DFT results

## Ba2RuRhPb2 in P-4m2
DFT (PBEsol) results
volumetric mass density: 8.627 g/cm^3
mean distance to the closest neighbouring atom: 2.937 angstrom
a-axis lattice constant: 4.687 angstrom
unit cell dimension c: 7.825 angstrom
mean bond length between the Pb site and its 4 nearest neighbours: 2.739 angstrom

## CuAu-type copper indium diselenide, -3% biaxial strain in the (001) plane
DFT (PBEsol) results
wavenumber of the lowest-lying optical phonon at the Brillouin zone centre (negative if imaginary): 50.44 cm⁻¹
average lattice thermal conductivity at room temperature: 7.642 W/m·K
300 K lattice thermal conductivity (LTC) transverse to the c axis: 7.811 W/m·K
c-axis κ_lat at room temperature: 7.304 W/m·K
mean phonon thermal conductivity κph at room temperature, excluding phonon-isotope scattering: 7.732 W/m·K
experiment: unstrained CuInSe2 (I-42d): thermal conductivity 3.7 W/(m K) (298 K); unstrained CuInSe2 (chalcopyrite, I-42d): thermal conductivity 3.7 W/(m K) (300 K), thermal conductivity 0.09 W/(cm K)

## Ag2HgSnS2Te2 in Fmm2
DFT (r2SCAN) results
V/N: 29 A^3/atom

## NaLiBeS2 in Ima2
PET-OMAD-S (machine-learned potential) results
maximum zone-centre phonon frequency ω_max of the modelled cell: 602.9 cm⁻¹

## 1T-niobium ditelluride in P-3m1
vdW-DF2 results
wavenumber of the lowest-lying optical phonon at the Brillouin zone centre (negative if imaginary): 95.31 cm⁻¹

## Ga3BP4 in R3m, +2% uniaxial strain along [0001], other dimensions held
DFT (LDA) results
calculated Eg (direct): 0.861 eV

## ZnCd3SeS2Te in Cm
hybrid DFT (HSE06) results
maximum zone-centre phonon frequency ω_max of the modelled cell: 267.5 cm⁻¹
mixing energy relative to Zn4SeS2Te and Cd4SeS2Te in the Cm structure: 25.41 meV/atom

## Mn2Pd3Cu in P4/mmm
DFT (PBEsol) results
ΔEf: -0.2 eV atom⁻¹

## La2AlSi2 in Immm
PET-MAD-S 1.6 (machine-learned potential) results
ΔEf: -0.7 eV atom⁻¹

## LiZrRhSn in F-43m
SevenNet-l3i5 (machine-learned potential) results
modulus of rigidity (Hill average): 28.50 GPa
Young's modulus (Voigt–Reuss–Hill average): 79.66 GPa
elastic stiffness c11: 141.4 GPa
elastic stiffness c12: 124.1 GPa
elastic stiffness c44: 59.71 GPa
Poisson's ratio (Voigt–Reuss–Hill average): 0.398

## Rb2V2Br5Cl in Amm2
HSE03 results
remark: not the ground state; doubtful
directionally averaged hole effective mass (harmonic mean): 3.565 m_0

## monoclinic barium carbonate in P21/m
vdW-DF-cx results
calculated Eg (direct): 4.720 eV

## KRhF6 in R-3, at 10 GPa
DFT (PBEsol) results
V/N: 11 A^3/atom

## Sn5S2Se2Te in R3m, -1.2% biaxial strain in the (10-10) plane
DFT (PBEsol) results
V/N: 26 A^3/atom

## Si7C in P-4m2, -1.6% biaxial strain in the (110) plane
DFT (r2SCAN) results
DOS within ~0.2 eV of EF: 0.028 states/eV per atom
ΔE vs. the undeformed cell: 6.158 meV/atom
mean in-plane normal stress in the tension-positive convention: -3.616 GPa

## Ba4BiAsO8 in Cmmm, +1.5% uniaxial strain along [100]
hybrid DFT (HSE06) results
calculated band-gap energy: 2.6 eV

## In2SnS5 in P1
DFT (r2SCAN) results
mean high-frequency relative permittivity: 4.987
polarization-averaged long-wavelength refractive index: 2.233

## IrPt2Ag in Pmmm, on the lattice of IrPt2Cu
MN15-L results
DOS within ~0.2 eV of EF: 0.942 states/eV per atom
average vF: 3.179 10⁵ m/s

## BaSnO3 in Cmcm
DFT (PBEsol) results
V/N: 14 A^3/atom
experiment: BaSnO3 (Pm-3m): volume 13.87 Å³/atom (diffraction)

## AuCu I
hybrid DFT (HSE06) results
DOS within ~0.2 eV of EF: 0.188 states/eV per atom
average vF: 13.34 10⁵ m/s

## LiTaIrGa in F-43m
LMBJ results
average electron effective mass: 0.35 m_0

## Nb5Cu in P4/mmm
hybrid DFT (HSE06) results
B0: 174 GPa

## CsGeH3 in R3m
PET-OMAD-S (machine-learned potential) results
wavenumber of the lowest-lying optical phonon at the Brillouin zone centre (negative if imaginary): 58.64 cm⁻¹

## Sc4AuZn3 in P4/mmm
HSEsol results
calculated band-gap energy: 0.0 eV